Computed values

According to optPBE-vdW, NbAgCo₄ (space group F4̄3m, cubic) has a bulk modulus of 179 GPa. At the SevenNet-0 (machine-learned potential) level, TaIr₃Al₂ (space group P4/mmm, tetragonal) shows a bulk modulus of 252 GPa. According to PET-OMat-S (machine-learned potential), CdAlPSe (space group R3m, rhombohedral) has a bulk modulus of 60 GPa. At the rVV10+SOC level, MgTlBiCl₆ (space group P312, trigonal) (remark: doubtful: it relaxed to a cell whose proportions differ from the given one's by over 8%) shows a bulk modulus of 21 GPa. At the PBEsol level, CsSrAs (space group P4/nmm) shows a bulk modulus of 19 GPa. At the HSE06 level, MgScPdNi (space group F4̄3m, cubic) shows a bulk modulus of 105 GPa. According to MACE-MPA-0+D3(BJ) (machine-learned potential), ScAl₃Ga₂N₆ (space group P3m1, trigonal) has a bulk modulus of 172 GPa. According to PBEsol, RbTlTe (space group R3m, rhombohedral) has a bulk modulus of 14 GPa. According to PBEsol, CaMg2S3 (space group Immm) has a bulk modulus of 71 GPa. According to MACE-MPA-0 (machine-learned potential), SrIn2Ag3 (space group P6/mmm) has a bulk modulus of 48 GPa. According to MACE-MPA-0 (machine-learned potential), Mg₅NbO₆ (space group C2/m, monoclinic) has a bulk modulus of 178 GPa. At the PET-MAD-S 1.6 (machine-learned potential) level, WTi₅C₃N₃ (space group P4mm, tetragonal) shows a bulk modulus of 273 GPa. According to PBEsol, CaTiPt2Sn (space group I-4m2) has a bulk modulus of 119 GPa. According to MACE-MPA-0 (machine-learned potential), Nb₈AgPd₃ (space group C2/m, monoclinic) has a bulk modulus of 164 GPa. According to HSE12s, LaRuCoB2 (space group I-4m2) has a bulk modulus of 130 GPa. At the PET-OMAD-S (machine-learned potential) level, GaAl₃B₂Sb₆ (space group P3m1, trigonal) shows a bulk modulus of 60 GPa. At the rev-vdW-DF2 level, TaB₂ (space group Pmmn, orthorhombic) shows a bulk modulus of 254 GPa. As measured, TaB2 (AlB2-type hexagonal, P6/mmm) has a bulk modulus of 336.3 GPa (powder, equation of state from high-pressure X-ray diffraction). At the PET-OMAD-S (machine-learned potential) level, HgPbSn₂S₃Se (space group Pm, monoclinic) shows a bulk modulus of 52 GPa. At the PET-OMAD-S (machine-learned potential) level, MgCu₃B (space group P6₃/mmc, hexagonal) shows a bulk modulus of 126 GPa. According to MACE-MPA-0 (machine-learned potential), Sc₂AlO (space group P6₃/mmc, hexagonal) has a bulk modulus of 110 GPa. According to PBEsol, YAlF₆ (space group Fm3̄m, cubic) has a bulk modulus of 97 GPa. According to PBEsol, KGeAs (space group R3m, rhombohedral) has a bulk modulus of 34 GPa. At the r2SCAN level, Au2AgPdIn2 (space group C2) (remark: doubtful: the cells may differ in a second way, such as a distortion that only some of them made, so their differences needn't come from the stated change) shows a bulk modulus of 109 GPa. According to PBEsol, Cr3Si-type Mo₃Al has a bulk modulus of 240 GPa. At the PBEsol level, Ag₃SeO₄F (space group P4̄3m, cubic) shows a bulk modulus of 73 GPa. At the MACE-MPA-0 (machine-learned potential) level, Sr4Zn3HgAs4 (space group P1) shows a bulk modulus of 40 GPa. At the PBEsol level, LaYCu₄ (space group F4̄3m, cubic) shows a bulk modulus of 89 GPa. At the BEEF-vdW level, Zn₃GaN₄ (space group P4̄3m, cubic) shows a bulk modulus of 130 GPa. According to HSE12s, W₂IrRu (space group I4/mmm, tetragonal) has a bulk modulus of 367 GPa. According to SevenNet-0 (machine-learned potential), HfGeO₄ (space group Cmmm, orthorhombic) has a bulk modulus of 206 GPa. When HfGeO4 (I41/a) is measured, the bulk modulus is 242 GPa (high-pressure angle-dispersive powder X-ray diffraction). According to HSE06+D3(BJ), Sn3S5Se (space group P31m) has a bulk modulus of 42 GPa. According to PBEsol, AuPdSn (space group P4/nmm, tetragonal) has a bulk modulus of 130 GPa.